Computed values

| formula | symmetry | case | experiment | method | computed band-gap energy [eV] |
|---|---|---|---|---|---|
| Nb2MoRh | Fm-3m | - | - | MS2 | 0.00 |
| YNbO<sub>4</sub> | No. 65 | - | YNbO4 (C2/c): optical gap = 4.4 eV (at an unstated temperature, from Tauc plots of transmittance, on a single crystal) | DFT (LDA) | 2.32 |
| RbTaSCl<sub>4</sub> | No. 5 | biaxially strained by -1% in the (010) plane | - | r2SCAN50 | 6.23 |
| GeSn<sub>4</sub>C | No. 8 | - | - | DFT-HSE06 | 0.00 |
| Ta<sub>2</sub>GeC | No. 194 | - | - | vdW-DF2 | 0.00 |
| Ga<sub>5</sub>N<sub>2</sub>As<sub>3</sub> | No. 160 | - | - | DFT-r2SCAN | 0.00 |
| HfOsIrAl | No. 216 | same cell size and shape as TiOsIrAl | - | MGGAC | 0.91 |
| MoSSe | No. 8 | biaxially strained by +2.25% in the (100) plane, cell otherwise fixed | MoSSe (Janus 1H monolayer, P3m1): optical gap = 1.75 eV (monolayer, 77 K, photoluminescence) | HISS+SOC | 1.01 |